At the r2SCAN level, Rh3NiAl6 in Amm2 (at 8 GPa) shows an average DOS within approximately ±0.2 eV of the Fermi level of 0.419 states/eV per atom.
At the PBEsol level, L12 Fe3Ga (uniaxial strain ε = +1.5% along [111]) shows an average DOS within approximately ±0.2 eV of the Fermi level of 0.554 states/eV per atom, a Fermi velocity averaged over the Fermi surface of 2.658 10⁵ m/s, a DOS spin polarization near EF of -9.76 %, a maximum local spin moment of 2.321 Bohr magnetons, an energy difference ΔE with respect to the unstrained lattice of 2.356 meV per atom and a uniaxial stress σ (positive in tension) of 4.690 GPa. When unstrained Fe3Ga (Fm-3m) is measured, the ordered moment is 1.7 μB (for Fe).